Calculations on Tl3VSe2S2 (Fmm2) with vdW-DF2 yield a ΔE_f of -0.76 eV/atom.
With rMS-RPBEl, we obtain for InAg6Al (P4/mmm) a cell volume per atom of 17.5 Å³ per atom.
With WC, we obtain for AlBAs2 (P-4m2) (-3% biaxial strain in the (100) plane) an E(ε) − E(0) of 23.50 meV/atom and an average in-plane stress (tensile positive) of -6.707 GPa.
Calculations on YAu5 (P4/mmm) with HSE06 (remark: without LO-TO splitting) yield a top zone-centre optical mode of 168 cm⁻¹.
With HISS, we obtain for moganite (silica) (+0.5% biaxial strain in the (010) plane) a computed minimum direct energy gap of 9.038 eV. Experimentally, unstrained SiO2 (P42/mnm) has an optical gap of 8.75 eV (single crystal, 290 K, optical absorption threshold).
With HSE06, we obtain for BaNi2P2 (I4/mmm) (at 1.5 GPa) (remark: doubtful: it relaxed to a cell whose proportions differ from the given one's by over 8%; without LO-TO splitting) a top zone-centre optical mode of 343 cm⁻¹.
Calculations on RuAl2 (Pnma) with LDA yield a cell volume per atom of 13.5 Å³ per atom.
With r²SCAN, we obtain for CaAl2Si2-type BaCd2As2 (remark: without LO-TO splitting) a top zone-centre optical mode of 163 cm⁻¹.
With PET-OMAD-S (machine-learned potential), we obtain for MgZn3Se3Te (Amm2) (+1.5% biaxial strain in the (001) plane) an E(ε) − E(0) of 2.018 meV/atom and an average in-plane stress (tensile positive) of 0.860 GPa.
Calculations on In6GaP2As5 (R3m) with PBEsol yield a C44 of 25.58 GPa, an isotropic Poisson ratio (VRH) of 0.292, an empirically estimated Vickers hardness of 4.338 GPa, a speed of sound (longitudinal, polycrystalline) of 4.284 km/s, an isotropic aggregate V_S of 2.322 km/s and a Debye temperature derived from elastic moduli of 258.4 K.
With LDA+U, we obtain for Sr3Zn3Bi2AsH3 (R3) a cell volume per atom of 19.6 Å³ per atom.
Calculations on Y3PtAg2 (P4/mmm) with BEEF-vdW yield a D(E) averaged from about 0.4 eV below to about 0.4 eV above E_F of 0.784 states/eV per atom.